{"compound": "Si2CGe", "space_group": "#160", "method": "PBEsol", "E_f [eV atom⁻¹]": 0.34}
{"compound": "VNiSi", "space_group": "F-43m", "system": "on the lattice of TaNiSi", "method": "PET-OMat-S (machine-learned potential)", "remark": "without LO-TO splitting", "highest phonon wavenumber at q = 0 (without LO–TO splitting) [cm-1]": 279}
{"compound": "AlB2N3", "space_group": "#8", "system": "-1.2% biaxial strain in the (001) plane", "method": "rev-vdW-DF2", "effective mass of electrons [mₑ]": 1.02}
{"compound": "zirconium chloride ZrCl4", "space_group": "#13", "system": "+1.2% uniaxial strain along [100]", "method": "PBE+D3(BJ)", "E_strained − E_unstrained [meV atom⁻¹]": 0.063, "stress along the uniaxial loading direction (positive for tension) [GPa]": 0.140}
{"compound": "indium fluoride InF3", "space_group": "#167", "method": "AM05", "mean atomic volume [Å3/atom]": 14.2, "experiment": "volume = 15.19 Å³/atom (diffraction)"}
{"compound": "RuNi3Ge2Si2", "space_group": "#6", "system": "-1% biaxial strain in the (001) plane", "method": "PBEsol", "density of states N(E) averaged over approximately E_F ± 0.2 eV [states/eV per atom]": 0.244, "E_strained − E_unstrained [meV atom⁻¹]": 2.482, "mean in-plane stress (negative in compression) [GPa]": -3.028}
{"compound": "rhenium tungsten sulfide ReWS4", "space_group": "#164", "method": "PBE+D3(BJ)", "crystallographic density D_x [g/cm3]": 8.025, "mean nearest-neighbour (NN) spacing [Å]": 2.399, "unit-cell parameter a [Å]": 3.156, "unit-cell parameter c [Å]": 23.91, "average distance from the Re site to its 6 nearest neighbors [Å]": 2.395}
{"compound": "CdCl2-type NiI2", "space_group": "#166", "method": "rev-vdW-DF2", "remark": "not the ground state", "magnetic moment [Bohr magnetons per atom]": 0.66}